Within optB88-vdW, In4Ga2TeSe5 [Cm] is found to have a volume of 31 Å³ per atom. rock-salt HfN [Fm-3m] was studied in r2SCAN, where its density of states within about 0.4 eV of the Fermi level equals 0.286 states/eV per atom. Within RPBE, a neutral O interstitial defect in ZrWC2 [R-3m] (28-atom cell) is found to have a density of states within about 0.4 eV of the Fermi level of 0.291 states/eV per atom. Within rev-vdW-DF2, MoSeTe [P3m1] is found to have a lattice constant a of 3.417 Å and a lattice constant c of 27.05 Å. In on the Si site in ordered Si0.5Ge0.5 [R-3m] (1 in 14) was studied in PBE+D3(BJ) (remark: doubtful: it includes the strain energy of another functional's geometry), where its substitution energy equals 1.1 eV. A neutral O interstitial defect in ZrSiC2 [R3m] (28-atom cell, from the pure elements) was studied in PBE (remark: doubtful: it includes the strain energy of another functional's geometry), where its formation energy equals -2.1 eV. tetragonal SrTiO3 [I4/mcm] was studied in r2SCAN, where its volume equals 12 Å³ per atom. When SrTiO3 (I4/mcm) is measured, the volume is 11.84 Å³/atom (diffraction). a (110)-oriented FeCoNi2 surface [Pmmm] (8.0 Å film) was studied in PBEsol, where its density of states within about 0.2 eV of the Fermi level equals 0.935 states/eV per atom, its spin polarisation near the Fermi level equals -65.05 % and its largest spin moment on one atom equals 2.799 μB. Within PBE, a (110)-oriented BeCoNiGe surface [F-43m] (5.8 Å film) is found to have a magnetic moment of 0.0 μB per atom. Hf2NbTi5Si8 [Pmm2] was studied in LDA, where its density of states within about 0.4 eV of the Fermi level equals 0.591 states/eV per atom. Within PBEsol, a (100)-oriented TiMo6 surface [C2/m] (8.9 Å film) is found to have a work function of 4.1 eV. Within PBE0@PBE, a (010)-oriented Al3P2As surface [Imm2] (17.6 Å film) is found to have an electron affinity of 4.0 eV. Within vdW-DF, Rb2LiInCl6 [R-3m] is found to have a hole mass (harmonic mean over directions) of 1.804 m_e. Cl substituting for Br in Te6O11Br2 [Cmcm] (1 in 4) was studied in PBE+D3, where its computed widest gap near the Fermi level equals 2.691 eV and its computed gap between filled and empty levels equals 2.691 eV. A neutral Co vacancy defect in Heusler VCo2Al (32-atom cell) was studied in r2SCAN, where its mean outward shift of the defect site's first shell of neighbours equals -0.061 Å and its largest shift of a host atom equals 0.070 Å. a (11-20)-oriented anti-CdCl2-type Cs2O surface [R-3m] (6.2 Å film) was studied in HSE06@PBE, where its computed smallest direct gap equals 2.071 eV. In experiments on bulk Cs2O (R-3m), the smallest direct gap is 2.2 eV (powder, 4.2 K, optical absorption). S on the Se site (site 4 of 6) in HfTaSe3Te [Pm] (1 in 12) was studied in rev-vdW-DF2 (remark: doubtful: it includes the strain energy of another functional's geometry), where its substitution energy equals -0.6 eV. An ultrathin sheet of Hf2Ta2S4Te3Se was studied in PBE (remark: doubtful), where its work function equals 4.7 eV. Within LDA, TiO [P-6m2] (remark: doubtful) is found to have a density of states within about 0.2 eV of the Fermi level of 0.036 states/eV per atom. Within MACE-MPA-0 (machine-learned potential), a (0001)-oriented Cu3Sn surface [P63/mmc] (6.4 Å film) is found to have a surface energy of 0.8 J/m². Within PBE, N on the O site (next to 3 Cd and 1 Sn) in inverse spinel Cd2SnO4 [Imma] (1 in 16) (remark: doubtful: the moment doesn't fit the electron count, so bands are partly filled on this k-mesh) is found to have a net spin moment of the cell of 1.111 μB and a largest spin moment on one atom of 0.532 μB. Within PBE+D3(BJ), a (11-20)-oriented ordered Cd0.5Zn0.5S surface [R3m] (5.9 Å film) is found to have an ionization energy of 5.9 eV. ferroelectric LiNbO3 was studied in PBE, where its computed band gap equals 3.5 eV. When LiNbO3 (R3c) is measured, the band gap is 4.0 eV (approximate value). A slab model of the (0001) surface of La (about 9 Å thick, with Y for the outermost La) was studied in PBE, where its density of states within about 0.2 eV of the Fermi level equals 2.514 states/eV per atom.